First-principles data

[SG4] Ti₃WPd₂ [Cmmm, orthorhombic], at a pressure of 1.5 GPa: volume = 15.2 Å³ per atom
[r²SCAN] Ti₃Fe₂In [P4/mmm, tetragonal]: volume = 14.9 Å³ per atom
[LDA] HfVO₄ [I4₁md, tetragonal]: density of states within about 0.4 eV of the Fermi level = 0.396 states/eV per atom, spin polarisation near the Fermi level = 81.82 %, largest spin moment on one atom = 0.771 μB
[PET-OMAD-S (machine-learned potential)] ordered Y₂S₂.₅Te₀.₅ [C2/m, monoclinic]: bulk modulus = 42 GPa
[r²SCAN] Sc₂Pd₂AgAu [Amm2, orthorhombic]: lattice constant a = 4.880 Å, lattice constant b = 4.880 Å, lattice constant c = 8.863 Å, density = 9.559 g/cm³, mean distance to the nearest neighbour = 2.798 Å
[LDA (VWN)] VCo₃Al₂ [P4/mmm, tetragonal], [001] axis strained uniaxially by -1.2%: net moment = 0.28 μB per atom
[SOGGA] YIn₂Cu₃O₆ [C2/m, monoclinic] (remark: doubtful: it includes the strain energy of another functional's geometry): energy of mixing from YCuO2 and InCuO2 in the R-3m structure = 22.62 meV/atom
[GGA-PBEsol] Sr2IrAuC [P4/mmm] (remark: without LO-TO splitting): top optical phonon = 780 cm⁻¹
[GGA-PBEsol] Pd₄Ag₃ [I4/mmm, tetragonal], lattice parameters set to Au₄Ag₃ values: density of states within about 0.2 eV of the Fermi level = 1.007 states/eV per atom
[HISS+SOC] Pb4SSe2Te [P-4m2]: theoretical smallest direct gap = 0.750 eV, hole mass (harmonic mean over directions) = 0.373 m_e
[HSE12s+SOC] CuAl₂Se₃I [Cm, monoclinic], at a pressure of 4 GPa: theoretical smallest direct gap = 2.521 eV
[GGA-PBEsol] ScGaAl₂N₄ [P4mm, tetragonal]: bulk modulus = 230 GPa
[AM05] CaMgO₂ [P4/nmm, tetragonal]: volume = 12.7 Å³ per atom
[r²SCAN] D022 TaNi₃, (001) in-plane biaxial strain of -3.6%: lowest optical phonon at the zone centre (negative if imaginary) = 152.5 cm⁻¹
[r²SCAN] YCo₂Sn [Fm3̄m, cubic]: energy of formation = -0.19 eV per atom
[PET-MAD-S 1.6 (machine-learned potential)] AgSbSn2 [P4/mmm] (remark: doubtful: it relaxed to a cell whose proportions differ from the given one's by over 8%): energy of formation = 0.22 eV per atom
[LDA] Ti₂BiSb₃ [Fmm2, orthorhombic]: volume = 21.2 Å³ per atom
[r²SCAN+rVV10] TeS₂ [R3̄m, rhombohedral]: lattice constant a = 3.794 Å, lattice constant c = 18.00 Å, density = 4.255 g/cm³, mean distance to the nearest neighbour = 2.681 Å, mean distance from Te to its 6 nearest neighbours = 2.681 Å
[AM05] KAg3ZrSe4 [P-43m], -0.8% uniaxial strain along [110]: energy relative to the unstrained cell = 0.048 meV/atom, uniaxial stress, positive in tension = -0.058 GPa
[rVV10] ClF [P2₁/c, monoclinic], at a pressure of 6 GPa: lowest optical phonon at the zone centre (negative if imaginary) = 88.07 cm⁻¹
[SevenNet-0 (machine-learned potential)] ordered PbGe₀.₆Si₀.₄ [R3m, rhombohedral] (remark: without LO-TO splitting): top optical phonon = 344 cm⁻¹
[HSE06+BSE] HfW2O8 [P-3m1]: binding energy of the lowest direct exciton = 1.637 eV, energy of the lowest bright exciton = 3.789 eV, refractive index at 589 nm with excitons = 1.947
[GGA-PBEsol] HfZrN₂O [I4mm, tetragonal]: shear modulus (Hill average) = 40.78 GPa, Young's modulus (Hill average) = 112.9 GPa, elastic constant C11 = 198.6 GPa, elastic constant C12 = 137.4 GPa, elastic constant C13 = 130.7 GPa
[HSE] Y₆In₂O [Fm3̄m, cubic] (remark: doubtful: it includes the strain energy of another functional's geometry): energy of formation = -0.97 eV per atom
[r²SCAN] SrGaP [P4/nmm]: density of states within about 0.2 eV of the Fermi level = 0.169 states/eV per atom
[HSE] GeTiO₄ [Pmc2₁, orthorhombic] (remark: doubtful: it relaxed to a cell whose proportions differ from the given one's by over 8%): theoretical band gap = 4.42 eV
[r²SCAN] θ-Al2O3 [C2/m], +2.4% uniaxial strain along [100] (remark: without LO-TO splitting): top optical phonon = 849 cm⁻¹ [measured: unstrained Al2O3 (corundum, R-3c): highest zone-centre phonon 751 cm⁻¹ (ceramic, Raman backscattering)]
[GGA-PBEsol] InGa₂BP₄ [R3m, rhombohedral], (0001) in-plane biaxial strain of +0.5% (remark: doubtful: the gap is so narrow that the bands may be crossed or inverted): theoretical band gap = 0.07 eV
[MACE-MPA-0+D3(BJ) (machine-learned potential)] BaAgBiS₃ [P2₁/m, monoclinic]: bulk modulus = 47 GPa
[r²SCAN+D3(BJ)] KGaSi [P63/mmc]: energy of formation = -0.18 eV per atom
[HSE06+BSE] Ba₂OS [R3̄m, rhombohedral]: refractive index at 589 nm with excitons = 2.388
[r²SCAN+D3(BJ)] W₂ReS₅Te [Cm, monoclinic]: density = 8.033 g/cm³, mean distance to the nearest neighbour = 2.416 Å, lattice constant a = 17.00 Å, lattice constant b = 3.195 Å, lattice constant c = 6.639 Å, β of the conventional cell = 105.2 °